Simulation summary

Crystal, Space group, experiment, Method, Cell volume per atom [Å3/atom]
ideal β-cristobalite GeO2, Fd-3m, GeO2 (P42/mnm): volume 9.26 Å³/atom (diffraction), MACE-MPA-0 (machine-learned potential), 21.4